Within DFT-PBE, MoN2Zr (space group #187) is found to have a cell volume per atom of 11.2 A^3/atom.
Measurements on unstrained AsB (F-43m) find a volume of 13.63 Å³/atom (diffraction). Within DFT-PBEsol, cubic AsB (space group #216) ((110) in-plane biaxial strain of +2.4%) is found to have a cell volume per atom of 14.2 A^3/atom.